{"formula": "Ag6InSi", "sg": "P4/mmm, #123", "case": "+1.5% biaxial strain parallel to (001)", "xc": "PBE", "N(E) within ~0.2 eV of EF [states/eV per atom]": 0.310, "strain energy Es [meV/atom]": 1.260, "mean in-plane stress (negative in compression) [GPa]": 0.721}
{"formula": "fluorite cadmium difluoride", "xc": "PBE", "V/N [Å³ per atom]": 13.7, "measured": "volume = 13.03 Å³/atom (diffraction)"}
{"formula": "C (carbon)", "case": "sheet, uniaxially strained in-plane by +2.4%, normal to a shortest lattice vector", "xc": "SCC-DFTB+LJ (tight binding)", "lowest zone-centre optic mode frequency (negative when imaginary) [cm⁻¹]": 793.5}
{"formula": "Ti3Nb", "sg": "Pm-3m, #221", "xc": "PBEsol", "N(E) within ~0.2 eV of EF [states/eV per atom]": 1.605, "average Fermi velocity [10⁵ m/s]": 3.367}
{"formula": "BeZn3Te4", "sg": "Cc", "xc": "MACE-MPA-0 (machine-learned potential)", "V/N [Å³ per atom]": 28.0}
{"formula": "LuScTa2O8", "sg": "P2, #3", "xc": "PBE", "remark": "doubtful", "mh* (harmonic average over directions) [m_e]": 2.232}
{"formula": "HfSi3C3Sn", "sg": "R3m, #160", "xc": "rev-vdW-DF2", "V/N [Å³ per atom]": 13.8}
{"formula": "AgIr3Ni2", "sg": "P3m1, #156", "xc": "PBEsol", "calculated Eg [eV]": 0.00}
{"formula": "Pb2CaI6", "sg": "P3m1, #156", "case": "+1.5% biaxial strain parallel to (0001)", "xc": "PBE+D3(BJ)", "mh* (harmonic average over directions) [m_e]": 0.853, "strain energy Es [meV/atom]": 1.523, "mean in-plane stress (negative in compression) [GPa]": 0.401}
{"formula": "ScIn2AlO6", "sg": "R3, #146", "xc": "MACE-MPA-0 (machine-learned potential)", "formation energy per atom [eV per atom]": -2.52}
{"formula": "beta-Si3N4", "sg": "P63/m", "case": "+3% biaxial strain in the (11-20) plane", "xc": "PET-OMAD-S+D3(BJ) (machine-learned potential)", "V/N [Å³ per atom]": 10.7, "measured": "unstrained Si3N4 (P63/m): volume = 10.42 Å³/atom (diffraction)"}
{"formula": "AlBP2", "sg": "P3m1, #156", "case": "+2% biaxial strain parallel to (0001)", "xc": "SCAN", "mh* (harmonic average over directions) [m_e]": 0.422}
{"formula": "HfSSe", "sg": "P3m1", "case": "-1.2% biaxial strain in the (0001) plane", "xc": "rev-vdW-DF2", "V/N [Å³ per atom]": 23.2}
{"formula": "zinc-blende CdTe", "sg": "F-43m", "case": "+0.5% biaxial strain in the (110) plane", "xc": "GW (G0W0 from PBE)", "calculated Eg [eV]": 1.41, "measured": "unstrained CdTe (F-43m): band gap = 1.45 eV (298 K)"}
{"formula": "MoRuSi", "sg": "F-43m, #216", "xc": "PBEsol", "formation energy per atom [eV per atom]": -0.24}
{"formula": "beta-bismuth(I) iodide", "sg": "C2/m, #12", "xc": "r2SCAN+D3(BJ)", "unit-cell parameter a [Å]": 14.84, "length of lattice vector b [Å]": 4.374, "cell length c [Å]": 10.62, "ρ [g cm⁻³]": 6.820, "mean nearest-neighbour distance [Å]": 3.080, "lattice parameter β (conventional cell) [°]": 108.4, "measured": "a = 14.386, b = 4.43, c = 10.493 Å (on the paper's own axes)"}
{"formula": "AuCo2BiO4", "sg": "C2/m, #12", "case": "ε_biax = -3% in the (001) plane, all other strains zero", "xc": "PET-OMat-S (machine-learned potential)", "strain energy Es [meV/atom]": 29.41, "mean in-plane stress (negative in compression) [GPa]": -13.46}
{"formula": "CaMg4La", "sg": "F-43m", "xc": "r2SCAN", "formation energy per atom [eV per atom]": -0.14}
{"formula": "Ba2LaRuO6", "sg": "P-1, #2", "case": "[100] axis strained uniaxially by -1%", "xc": "HSE06@PBE", "net spin moment [μB per atom]": 0.30}
{"formula": "MoSTe", "sg": "R3m, #160", "xc": "TASK", "calculated Eg [eV]": 0.54}
{"formula": "rock salt chromium(III) nitride", "xc": "PBEsol", "remark": "not the ground state; without LO-TO splitting", "highest-frequency Γ mode without LO–TO splitting [cm⁻¹]": 275, "measured": "CrN (Fm-3m): highest zone-centre phonon = 403 cm⁻¹ (film, 300 K, far-infrared ellipsometry)"}
{"formula": "LiAg3Cl4", "sg": "C2/m, #12", "case": "-1.5% biaxial strain parallel to (001)", "xc": "PET-MAD-S 1.6 (machine-learned potential)", "strain energy Es [meV/atom]": 1.387, "mean in-plane stress (negative in compression) [GPa]": -0.724}
{"formula": "FeVO4 (iron orthovanadate)", "sg": "Cmmm, #65", "case": "under 15 GPa pressure", "xc": "PBEsol", "V/N [Å³ per atom]": 8.7, "measured": "FeVO4 (Cmcm) at ambient pressure: volume = 11.86 Å³/atom (diffraction)"}
{"formula": "CuIn2SnO6", "sg": "P-6m2, #187", "case": "-1% biaxial strain parallel to (0001)", "xc": "CHGNet 0.3.0 (machine-learned potential)", "strain energy Es [meV/atom]": 1.916, "mean in-plane stress (negative in compression) [GPa]": -2.341}
{"formula": "M'-dysprosium orthotantalate", "xc": "MACE-MPA-0 (machine-learned potential)", "remark": "not the ground state", "Voigt–Reuss–Hill shear modulus [GPa]": 63.35, "Hill-averaged Young's modulus [GPa]": 164.9, "Hill-averaged Poisson ratio": 0.302, "aggregate compressional wave velocity VP [km/s]": 4.992, "S-wave velocity of the polycrystalline material [km/s]": 2.660, "ΘD (elastic) [K]": 380.3, "measured": "DyTaO4 (phase not stated): Young's modulus = 135.45 GPa"}
{"formula": "Y6AlC2Pb", "sg": "P4/mmm, #123", "case": "ε_biax = -3% in the (001) plane, all other strains zero", "xc": "PET-OMat-S (machine-learned potential)", "strain energy Es [meV/atom]": 29.37, "mean in-plane stress (negative in compression) [GPa]": -7.190}
{"formula": "GaAl5N6", "sg": "P31m, #157", "xc": "mBJ", "calculated minimum direct band gap [eV]": 4.769}
{"formula": "ScAlO3", "sg": "C2/m", "case": "-2.25% uniaxial strain along [100]", "xc": "PBEsol", "unit-cell parameter a [Å]": 12.31, "length of lattice vector b [Å]": 3.136, "cell length c [Å]": 5.871, "ρ [g cm⁻³]": 3.591, "mean nearest-neighbour distance [Å]": 1.829, "shortest center-to-vertex distance in the O coordination polyhedron [Å]": 1.764, "measured": "unstrained ScAlO3 (perovskite, Pnma): density = 4.28 g/cm³"}
{"formula": "ordered MoSe0.75S1.25", "sg": "Cm, #8", "case": "-3.6% biaxial strain parallel to (100)", "xc": "HSE06@PBE", "calculated Eg [eV]": 1.48}
{"formula": "BaLaFe2O6", "sg": "Fm-3m, #225", "xc": "SevenNet-l3i5 (machine-learned potential)", "V/N [Å³ per atom]": 12.6}
{"formula": "Li8NiO5F", "sg": "P63, #173", "xc": "PBE+U", "calculated E_CBM − E_VBM over the mesh k-points only (may exceed the true Eg, taken as 0 if below 0.1 eV) [eV]": 2.15}
{"formula": "BaCaNb2O6", "sg": "P4/mmm, #123", "xc": "PBE", "ρ [g cm⁻³]": 5.653, "mean nearest-neighbour distance [Å]": 2.200, "unit-cell parameter a [Å]": 5.763, "cell length c [Å]": 4.062, "average Ca-site bond length (12 nearest neighbors) [Å]": 2.857}